When periclase (MgO) (under 4.5 GPa pressure) is calculated with DFT (PBEsol) (remark: without LO-TO splitting), the highest phonon wavenumber at q = 0 (without LO–TO splitting) is 411 cm^-1. Experimentally, MgO (rocksalt, Fm-3m) at ambient pressure has a highest zone-centre phonon of 396 cm⁻¹ (single crystal, 300 K, infrared spectroscopic ellipsometry).
We ran DFT (PBEsol) on hcp Mg (remark: without LO-TO splitting) and found that its highest phonon wavenumber at q = 0 (without LO–TO splitting) is 254 cm^-1. As measured, it has a highest zone-centre phonon of 7.23 THz (hcp, 290 K, Γ3+ mode, from force-constant fit to measured phonon data).
We ran DFT (PBEsol) on tetragonal MoRuCo2 (P4/mmm) (cell parameters taken from TaRuCo2) (remark: without LO-TO splitting) and found that its highest phonon wavenumber at q = 0 (without LO–TO splitting) is 213 cm^-1.
We ran PET-OMAD-S (machine-learned potential) on In2AlAs3 (I-4m2) (remark: without LO-TO splitting) and found that its highest phonon wavenumber at q = 0 (without LO–TO splitting) is 338 cm^-1.
When hexagonal KSnBi (P63mc) is calculated with PET-OMAD-S (machine-learned potential) (remark: without LO-TO splitting), the highest phonon wavenumber at q = 0 (without LO–TO splitting) is 146 cm^-1.
When CrB-type NbB is calculated with PET-OMAD-S (machine-learned potential) (remark: without LO-TO splitting), the highest phonon wavenumber at q = 0 (without LO–TO splitting) is 584 cm^-1.
When zinc-blende CdTe (F-43m) (-1% biaxial strain in the (001) plane) is calculated with PET-MAD-S 1.6 (machine-learned potential) (remark: without LO-TO splitting), the highest phonon wavenumber at q = 0 (without LO–TO splitting) is 138 cm^-1. Experiment gives unstrained CdTe (F-43m) a highest zone-centre phonon of 141 cm⁻¹ (Raman scattering).
When cubic perovskite CsHgF3 (Pm-3m) is calculated with DFT (PBEsol) (remark: without LO-TO splitting), the highest phonon wavenumber at q = 0 (without LO–TO splitting) is 353 cm^-1.
When cubic SbB3N4 (P-43m) is calculated with PET-OMAD-S (machine-learned potential) (remark: without LO-TO splitting), the highest phonon wavenumber at q = 0 (without LO–TO splitting) is 859 cm^-1.
We ran DFT (PBEsol) on WSiC2 (P-4m2) (remark: without LO-TO splitting) and found that its highest phonon wavenumber at q = 0 (without LO–TO splitting) is 781 cm^-1.
When cubic antiperovskite Sr3NSb is calculated with DFT (PBEsol) (remark: without LO-TO splitting), the highest phonon wavenumber at q = 0 (without LO–TO splitting) is 239 cm^-1.
We ran PET-OMat-S (machine-learned potential) on α-LiAlO2 (R-3m) (-4.5% uniaxial strain along [0001], other dimensions held) (remark: without LO-TO splitting) and found that its highest phonon wavenumber at q = 0 (without LO–TO splitting) is 719 cm^-1.
When trigonal InGaAlP3 (P3m1) (uniaxial strain ε = +2.4% along [0001]) is calculated with DFT (PBEsol) (remark: without LO-TO splitting), the highest phonon wavenumber at q = 0 (without LO–TO splitting) is 419 cm^-1.
When tetragonal Ta2NbRu3 (P4/mmm) is calculated with PET-OMAD-S (machine-learned potential) (remark: without LO-TO splitting), the highest phonon wavenumber at q = 0 (without LO–TO splitting) is 202 cm^-1.
When B1 LiCl is calculated with PET-OMAD-S (machine-learned potential) (remark: without LO-TO splitting), the highest phonon wavenumber at q = 0 (without LO–TO splitting) is 198 cm^-1. Measurements on LiCl (Fm-3m) find a highest zone-centre phonon of 201 cm⁻¹ (film, far-infrared transmission).
When tetragonal CaC2 (I4/mmm) (under biaxial strain of +0.8% in the (100) plane) is calculated with DFT (PBEsol) (remark: without LO-TO splitting), the highest phonon wavenumber at q = 0 (without LO–TO splitting) is 1869 cm^-1. In the lab, unstrained CaC2 (I4/mmm) shows a highest zone-centre phonon of 1864 cm⁻¹ (powder, Raman at room temperature).